Compound, Symmetry, System, experiment, Method, Remark, Result
Mg2SiO4, P-3m1, +1.2% uniaxial strain along [11-20], "unstrained Mg2SiO4 (forsterite): refractive index 1.67 (at 589 nm, single value for birefringent crystal)", DFT (PBEsol), -, "lowest zone-center optical phonon frequency (negative if imaginary) 146.3 cm⁻¹; orientationally averaged electronic relative permittivity ε_r,∞ 2.894; static refractive index n(0) averaged over directions 1.701"
trigonal BaPtWO6, "P312, no. 149", -, -, MN15-L, -, theoretical band gap 2.33 eV
trigonal ordered Sn0.5Ge0.5, "P3m1, no. 156", +0.75% equibiaxial strain in (11-20), -, revTPSS, -, strain energy per atom 1.036 meV/atom; average of the two in-plane principal stresses (tension taken as positive) 0.797 GPa
trigonal Hf2ZrCN2, "P3m1, no. 156", "+3% strain along [11-20], no Poisson relaxation", -, HSE12s, -, theoretical band gap 0.00 eV
tetragonal NaLiSeO4, "I-4, no. 82", -, -, TASK, -, theoretical E_g^dir 6.660 eV
tetragonal lithium peroxide, "P42/mnm, no. 136", at p = 10 GPa, "LiO (P63/mmc) at ambient pressure: optical gap 3.0 eV (powder, 295 K, UV/Vis diffuse reflectance)", DD-RSH-CAM, -, theoretical band gap 8.88 eV
trigonal ZnH2CdO2Cl2, "P3m1, no. 156", -, -, DD-RSH-CAM, -, theoretical band gap 5.83 eV
NaCaLaF6, P3, -3% biaxial strain in the (0001) plane, -, r2SCAN meta-GGA, without LO-TO splitting, ω_max(Γ) 423 cm⁻¹
VRuFe4, F-43m, -, -, DFT (PBEsol), doubtful, magnetization M 0.78 μ_B/atom
tetragonal Mg3SnS4, "P4/mmm, no. 123", -, -, r2SCAN meta-GGA, -, unit-cell edge length a 3.837 Å; lattice parameter c 10.69 Å; crystal density 3.376 g cm⁻³; average nearest-neighbour interatomic distance 2.589 Å; shortest S–neighbor distance in the first coordination shell 2.530 Å; d_max from S to its first coordination shell 2.814 Å
rhombohedral LaAgPdIn, "R3m, no. 160", -, -, PET-OMat-S (machine-learned potential), -, lowest zone-center optical phonon frequency (negative if imaginary) 57.05 cm⁻¹
tetragonal silver cadmium iodide, "I-42m, no. 121", -, -, OFR2, -, volume 36.2 Å^3/atom